Calculated properties

MACE-MPA-0 (machine-learned potential) predicts that La3CuGe3 [Imm2] (-3% biaxial strain in the (001) plane) has a V/N of 24.1 Å³ per atom.
r2SCAN predicts that Sr4As2BrI [R-3m] (remark: without LO-TO splitting) has a highest optical phonon frequency at Γ of 188 1/cm.
r2SCAN+SOC gives Hf2Si [I4/mcm] a mean density of states in a window of roughly ±0.2 eV centred on E$_F$ of 0.363 states/eV per atom.
PET-OMat-S (machine-learned potential) gives CdZn$_4$Se$_2$Te$_3$ [#160] an isotropic shear modulus μ (Hill approximation) of 19.98 GPa, a Hill Young's modulus E$_H$ of 51.98 GPa, a C11 of 73.07 GPa, a C12 of 28.51 GPa, a C13 of 25.75 GPa and a C33 of 85.93 GPa.
PBEsol gives Ga3BP4 [Amm2] (remark: doubtful) a CBM effective mass of 0.38 m0.
MACE-MPA-0 (machine-learned potential) predicts that Nb$_4$Ru$_2$Mo$_3$ [#164] has an isotropic shear modulus μ (Hill approximation) of 94.83 GPa, a Hill Young's modulus E$_H$ of 254.3 GPa, a C11 of 389.1 GPa, a C12 of 205.9 GPa, a C13 of 210.0 GPa and a C33 of 369.2 GPa.
r2SCAN predicts that K$_2$AuAs [#63] has a computed band gap of 1.23 eV.
SevenNet-l3i5 (machine-learned potential) gives YTlGeI6 [P312] an isotropic shear modulus μ (Hill approximation) of 4.53 GPa, a Hill Young's modulus E$_H$ of 12.01 GPa, a C11 of 22.89 GPa, a C12 of 12.21 GPa, a C13 of 8.06 GPa and a C33 of 11.17 GPa.
GFN1-xTB (tight binding) predicts that B$_4$N$_3$As [#156] ((0001) biaxial strain, ε$_∥$ = +2.4%, ε$_⊥$ = 0) has an E(ε) − E(0) of 18.19 meV atom⁻¹ and an average of the two in-plane principal stresses (tension taken as positive) of 14.99 GPa.
r2SCAN gives GaAl2As2Sb [Imm2] (+3.6% biaxial strain in the (010) plane, other dimensions held) a mean NN distance of 2.536 Å, a shortest Al–X distance (X in the first shell) of 2.506 Å and a maximum first-shell bond length around aluminum of 2.708 Å.
PBEsol gives Ti2P2TeSe [Imm2] a Debye temperature from elastic constants of 501.3 K.
r2SCANh predicts that Pb$_2$Sn$_2$Se$_3$Te [#47] has a V/N of 29.6 Å³ per atom.
OFR2 gives VRh$_7$ [#225] a formation energy of -0.19 eV per atom.
LDA gives rhombohedral perovskite KNbO$_3$ a V/N of 12.4 Å³ per atom. Experimentally, KNbO3 (P4mm) has a volume of 12.98 Å³/atom (diffraction).
HISS+SOC predicts that RuNi$_2$AgAl$_4$ [#123] has a V/N of 13.0 Å³ per atom.
PET-OMat-S (machine-learned potential) gives PbGeSi$_2$O$_8$ [#71] (remark: without LO-TO splitting) a highest optical phonon frequency at Γ of 818 1/cm.
r2SCAN+D3(BJ) gives Sb4Se3 [R-3m] (at 1 GPa) a V/N of 27.5 Å³ per atom.
optB86b-vdW gives ZrNbAl4 [F-43m] a Poisson's ratio from the Hill-averaged bulk and shear moduli of 0.210, a longitudinal wave speed c$_L$ in a polycrystal of 7.239 km s⁻¹, a shear sound speed (polycrystalline) of 4.385 km s⁻¹ and a Debye temperature from elastic constants of 565.0 K.
SCAN predicts that Ru2B3 [P63/mmc] has a V/N of 9.2 Å³ per atom. As measured, it has a volume of 9.36 Å³/atom (diffraction).
r2SCAN predicts that CsLiZnO$_2$ [#119] has a relative permittivity ε$_r$ (electronic contribution, averaged over directions) of 3.584, a direction-averaged n(0) of 1.893 and a refractive index difference n$_e$ − n$_o$ of -0.040.
PBEsol gives Sb$_2$O$_2$Se [#139] a C44 of 2.75 GPa and a Poisson's ratio from the Hill-averaged bulk and shear moduli of 0.392.
PBEsol predicts that PdAu$_2$Sn$_4$ [#166] (under uniaxial strain of +1% in the [0001] direction) has a mean density of states in a window of roughly ±0.2 eV centred on E$_F$ of 0.420 states/eV per atom, an E(ε) − E(0) of 0.452 meV atom⁻¹ and a stress along the uniaxial loading direction (positive for tension) of 0.655 GPa.
r2SCAN gives HgPb$_2$ZnTe$_4$ [#12] a D$_{calc}$ of 8.143 g/cm^3, a mean NN distance of 2.949 Å, an a-axis length of 14.68 Å, a b lattice parameter of 4.418 Å, a unit-cell parameter c of 7.596 Å and a conventional unit cell angle β of 99.66 °.
PBEsol gives W2N [Pmmn] a V/N of 11.9 Å³ per atom.